Simulation summary

We ran r²SCAN on α-SnS (space group Pnma) and found that its cell volume per atom is 25.6 Å³ per atom. Measurements on it find a volume of 24.54 Å³/atom (diffraction). We ran r²SCAN on BeCdO<sub>2</sub> (space group Pmn2<sub>1</sub>, no. 31) and found that its lowest zone-center optical phonon frequency (negative if imaginary) is 71.96 cm^-1, its mean electronic dielectric constant ε<sub>∞</sub> is 4.407 and its zero-frequency electronic refractive index (directional average) is 2.099. We ran LDA (VWN) on La<sub>3</sub>CAs (space group Pm-3m, no. 221) (on the lattice of La3CSb) and found that its DOS near E<sub>F</sub> (about ±0.2 eV) is 0.788 states/eV per atom. We ran rMS-RPBEl on Ti<sub>2</sub>Ag<sub>4</sub>Ni<sub>2</sub>B (space group I4/mmm, no. 139) (on the lattice of Ti2Rh4Ni2B) and found that its DOS near E<sub>F</sub> (about ±0.2 eV) is 0.819 states/eV per atom, its spin polarization around the Fermi energy is 40.33 % and its maximum spin magnetic moment on a single atom is 1.113 μ_B. We ran vdW-DF-cx on V<sub>2</sub>MoAu (space group P4/mmm, no. 123) (on the lattice of Ti2MoAu) and found that its DOS near E<sub>F</sub> (about ±0.2 eV) is 1.216 states/eV per atom and its Fermi-surface average of v<sub>F</sub> is 2.457 10⁵ m/s. We ran MACE-MPA-0 (machine-learned potential) on Y<sub>2</sub>NiAg (space group Amm2, no. 38) (+4.5% shear strain between [001] and [100]) (remark: without LO-TO splitting) and found that its highest Γ-point phonon frequency is 167 cm^-1. When ordered Ge<sub>0.75</sub>Sn<sub>0.25</sub> (space group P-6m2, no. 187) is calculated with PET-MAD-S 1.6 (machine-learned potential) (remark: metallic, and in good metals electrons carry most of the heat; the lattice part leaves out scattering by electrons, so may be too high), the orientation-averaged phonon thermal conductivity at room temperature is 16.82 W/(m·K), the phonon thermal conductivity perpendicular to the c-axis at room temperature is 19.41 W/(m·K), the κ<sub>L</sub> along the c axis at room temperature is 11.66 W/(m·K) and the Tr(κ<sub>L</sub>)/3 at room temperature with zero isotopic mass variance is 18.14 W/(m·K). When MgIrCu<sub>2</sub> (space group P4/mmm, no. 123) is calculated with HSE, the DOS near E<sub>F</sub> (about ±0.2 eV) is 0.423 states/eV per atom and the Fermi-surface average of v<sub>F</sub> is 6.010 10⁵ m/s. When RhVO<sub>4</sub> (rhodium orthovanadate) (space group I4<sub>1</sub>md, no. 109) is calculated with r²SCAN, the calculated band gap is 0.37 eV. When ordered In<sub>0.5</sub>Ga<sub>0.5</sub>Bi (space group I-42d, no. 122) is calculated with GGA-PBEsol, the elastic stiffness constant C<sub>33</sub> is 53.08 GPa, the elastic stiffness constant C<sub>44</sub> is 22.38 GPa, the Poisson's ratio (Voigt–Reuss–Hill average) is 0.308, the polycrystalline longitudinal elastic wave velocity v<sub>l</sub> is 2.917 km s⁻¹, the polycrystalline transverse sound velocity is 1.536 km s⁻¹ and the Debye temperature derived from elastic moduli is 156.8 K. When Ag<sub>2</sub>AlGaS<sub>4</sub> (space group I-4, no. 82) is calculated with r²SCAN+D3(BJ)-ATM, the cell volume per atom is 21.1 Å³ per atom. When GaVO<sub>4</sub> (gallium orthovanadate) (space group Cmcm, no. 63) is calculated with GGA-PBEsol, the zero-frequency electronic refractive index (directional average) is 2.108. We ran r²SCAN on CoSnPb (space group Ima2) and found that its DOS near E<sub>F</sub> (about ±0.4 eV) is 0.654 states/eV per atom and its highest Gamma-point phonon wavenumber of the calculated cell is 186.5 cm^-1. When ordered SnS<sub>0.5</sub>Te<sub>0.5</sub> (space group C2/m, no. 12) (on the lattice of Ge2STe) is calculated with GGA-PBEsol, the avg. NN distance r<sub>NN</sub> is 2.781 Å and the ⟨d<sub>NN</sub>⟩ (Sn site, 6-fold coordination) is 2.841 Å. We ran GGA-PBEsol on SbGa<sub>2</sub>Al<sub>2</sub>N<sub>5</sub> (space group R3m, no. 160) and found that its E<sub>f</sub> is -0.58 eV/atom. We ran OFR2 on AuAl (space group P4/nmm, no. 129) and found that its calculated band gap is 0.00 eV. In experiments on AuAl (phase not stated), the band gap is 0 eV (metallic, no gap). We ran rMS-RPBEl on La2AuGe (space group Amm2) and found that its DOS near E<sub>F</sub> (about ±0.2 eV) is 0.779 states/eV per atom and its Fermi-surface average of v<sub>F</sub> is 2.617 10⁵ m/s. When half-Heusler ZrNiGe (+1.5% biaxial strain in the (001) plane) is calculated with PET-OMat-S (machine-learned potential), the energy relative to the unstrained structure is 6.211 meV/atom and the mean in-plane stress (negative in compression) is 3.901 GPa. When ScCuTe<sub>2</sub> (space group P-42<sub>1</sub>m, no. 113) is calculated with r²SCAN, the E<sub>f</sub> is -0.88 eV/atom. We ran SevenNet-l3i5 (machine-learned potential) on barium platinate (BaPtO3) (space group Cmcm) and found that its highest Gamma-point phonon wavenumber of the calculated cell is 530.1 cm^-1. We ran r²SCAN+D3(BJ) on HfSnS4 (space group P3m1) (-0.75% biaxial strain in the (0001) plane) and found that its calculated band gap is 1.50 eV. We ran rVV10 on SrAgBi (space group I41md) and found that its calculated band gap is 0.00 eV. When TiTaInC (space group P6<sub>3</sub>mc, no. 186) is calculated with LAK, the E<sub>f</sub> is -0.62 eV/atom. We ran r²SCAN on B<sub>5</sub>P<sub>2</sub>AsBi<sub>2</sub> (space group C2, no. 5) and found that its E<sub>f</sub> is 0.19 eV/atom.